DFT-r2SCAN run on MgZnPbVO₆ (space group R3, No. 146) finished: mean atomic volume = 11.4 Å³ per atom
r²SCAN+D3(BJ) run on PbH4 (space group C2/c), at 1 GPa finished: mean atomic volume = 13.3 Å³ per atom
PET-MAD-S 1.6 (machine-learned potential) run on NiAs-type BaO (space group P63/mmc), -1% biaxial strain in the (10-10) plane finished: mean atomic volume = 20.4 Å³ per atom
DFT-r2SCAN run on Pb₄CdS₂Te₃ (space group Cm, No. 8), at 1 GPa finished: mean atomic volume = 30.0 Å³ per atom
DFT-r2SCAN run on FeRh₄In₅ (space group P4/mmm, No. 123) finished: mean atomic volume = 16.5 Å³ per atom
DFT-r2SCAN run on IrBiSe (space group P213), -0.8% uniaxial strain along [111] finished: mean atomic volume = 21.3 Å³ per atom
rev-vdW-DF2 run on NbPt2SSe5 (space group P3m1), at 3 GPa finished: mean atomic volume = 19.9 Å³ per atom
DFT-r2SCAN run on W₂O₅ (space group C2/c, No. 15) finished: mean atomic volume = 11.7 Å³ per atom
DFT-HSE06 run on In₃Al₂Sb₃As₂ (space group Cm, No. 8), -2% biaxial strain in the (001) plane finished: mean atomic volume = 29.0 Å³ per atom
SevenNet-l3i5 (machine-learned potential) run on Ni₄Sn₃Sb (space group C2/c, No. 15) finished: mean atomic volume = 17.4 Å³ per atom
GFN1-xTB (tight binding) run on Si₇C (space group Pm, No. 6), +1% biaxial strain in the (100) plane finished: mean atomic volume = 19.2 Å³ per atom
DFT (LDA) run on Sr₃MgO₄ (space group Pm3̄m, No. 221) finished: mean atomic volume = 14.9 Å³ per atom
revTPSS run on Heusler Co2FeIn (space group Fm-3m) finished: mean atomic volume = 12.8 Å³ per atom [measured: volume 11.67 Å³/atom (diffraction)]
DFT (LDA) run on C₁₂H₁₂CrO₆ (space group R3, No. 146), at 1.5 GPa finished: mean atomic volume = 8.4 Å³ per atom [measured: C12H12CrO6 (R3) at ambient pressure: volume 10.30 Å³/atom (293 K, diffraction)]
DFT (LDA) run on BeCAs₂ (space group I4̄2d, No. 122) finished: mean atomic volume = 14.8 Å³ per atom
r²SCAN+D3(BJ) run on C₄H₉PO₄Se (space group Pc, No. 7), at 4 GPa finished: mean atomic volume = 8.8 Å³ per atom